First-principles data

Crystal	Symmetry	System	expt.	Functional	Remark	Atomic volume [Å^3/atom]
Ca2LaInS4	P2/m	-	-	PBEsol	-	24.5
SnC	P6₃mc	-	-	PBEsol	-	15.9
Hf₂ZrSe₄Te₂	P3̄m1	-	-	r2SCAN+D3(BJ)	-	27.1
Li₂SiS₃	Cmc2₁	-	-	PBEsol	-	19.2
UNiGa₅	P4/mmm	-	volume = 17.32 Å³/atom (diffraction)	r2SCAN	not the ground state; doubtful	17.4
Ti₃Se₅Te	R3	-	-	rev-vdW-DF2	-	22.4
ordered In₀.₄Ga₀.₆N	R3m	+1% uniaxial strain along [11-20]	-	GFN1-xTB (tight binding)	-	14.5
Ti₃Rh₆SnGe₂	Immm	-	-	MACE-MPA-0 (machine-learned potential)	-	14.8
MgHg₄Se₂Te₃	C2/m	-	-	SevenNet-0 (machine-learned potential)	-	27.0
In₂Al₃Ga₃P₆Sb₂	Cm	-	-	SevenNet-0 (machine-learned potential)	-	24.2
Na₂OsCl₆	R3̄	-1.5% biaxial strain in the (0001) plane	-	r2SCAN+rVV10	doubtful	23.0
C15 HfW2	Fd-3m	-	volume = 18.08 Å³/atom (diffraction)	r2SCAN+rVV10	-	18.1
RuO₄	C2/c	-	-	HSE06+D3	-	16.4
TiRuAs₂O₈	Amm2	-	-	SevenNet-0 (machine-learned potential)	-	12.9
ZnGa₃	P4/mmm	+1% uniaxial strain along [110]	-	r2SCAN	-	17.0
Ce₂HfO₆	P3̄m1	-3% uniaxial strain along [0001]	-	PBEsol	-	12.2